HSE12 predicts that potassium hexafluoroosmate(V) (R$\bar{3}$m) has a V/N of 16 A^3/atom. As measured, KOsF6 (R-3) has a volume of 15.14 Å³/atom (diffraction).

DFT-PBEsol gives the Nb-Mo-Al compound Nb$_4$MoAl (P4/mmm) a V/N of 17 A^3/atom.

DFT (r2SCAN) gives the barium indium oxide Ba$_3$In$_2$O$_6$ (I4/mmm) (biaxial ε$_∥$ = +2%, (110) plane) a V/N of 18 A^3/atom. In experiments on unstrained Ba3In2O6 (I4/mmm), the volume is 17.33 Å³/atom (diffraction).

hybrid DFT (HSE06) predicts that Ga$_2$SbS$_4$ (I4/m) (biaxial ε$_∥$ = +2.4%, (001) plane) has a V/N of 25 A^3/atom.

DFT (LDA) gives Sn$_2$NbS$_3$Se$_3$ (P3m1) (external pressure of 2 GPa) a V/N of 21 A^3/atom.

DFT (r2SCAN) predicts that the calcium magnesium selenide CaMgSe$_2$ (R$\bar{3}$m) has a V/N of 23 A^3/atom.

PET-OMat-S (machine-learned potential) predicts that the Mg-Zn compound MgZn$_5$ (P$\bar{6}$2m) has a V/N of 16 A^3/atom.

r2SCAN+D3(BJ) predicts that Y$_3$PS$_2$ (P$\bar{3}$m1) has a V/N of 21 A^3/atom.

DFT (LDA) gives the scandium aluminum nitride ScAlN$_2$ (P4/mmm) (external pressure of 1.5 GPa) a V/N of 10 A^3/atom.

DFT (LDA) gives the Ti-Ir-Co-Al compound TiIrCoAl (F$\bar{4}$3m) a V/N of 13 A^3/atom.

DFT-PBEsol gives AlB2-type tantalum diboride (-3% [11$\bar{2}$0] uniaxial strain) a V/N of 9 A^3/atom. As measured, unstrained TaB2 (P6/mmm) has a volume of 8.81 Å³/atom (diffraction).

r2SCAN+rVV10 predicts that the Sc-Ni-Cu compound Sc$_3$NiCu$_2$ (Cmmm) (biaxial ε$_∥$ = +1.5%, (001) plane) has a V/N of 17 A^3/atom.

DFT-PBEsol gives the copper mercury indium sulfide CuHg$_2$InS$_4$ (Cm) a V/N of 23 A^3/atom.

HSE12 predicts that In$_4$BP$_4$Sb (R3m) (external pressure of 3 GPa) has a V/N of 23 A^3/atom.

DFT (LDA) predicts that Ba$_4$SSe$_3$ (P4/mmm) has a V/N of 34 A^3/atom.

PBEsol+D3(BJ) predicts that C2F6S (P21/m) (at 4 GPa) has a V/N of 11 A^3/atom.

PET-OMat-S (machine-learned potential) gives In2Ga2PSbAs2 (Pm) a V/N of 27 A^3/atom.

DFT (r2SCAN) predicts that FeAuF6 (R-3) (-0.8% biaxial strain in the (10-10) plane) has a V/N of 14 A^3/atom.

DFT (r2SCAN) gives Ti3Mn2Fe (P4/mmm) (remark: doubtful) a V/N of 14 A^3/atom.

PET-OMat-S (machine-learned potential) predicts that In$_2$AlGaP$_2$Sb$_2$ (Pm) has a V/N of 28 A^3/atom.

DFT (r2SCAN) predicts that Si$_2$Se$_3$O (C2) has a V/N of 24 A^3/atom.

PET-OMAD-S (machine-learned potential) gives Cd3STe2 (P-3m1) a V/N of 24 A^3/atom.

GFN1-xTB (tight binding) predicts that NbSi$_3$C$_4$ (P3m1) has a V/N of 12 A^3/atom.

r2SCAN+rVV10 predicts that the palladium nickel indium antimonide PdNi$_2$InSb (P3m1) has a V/N of 16 A^3/atom.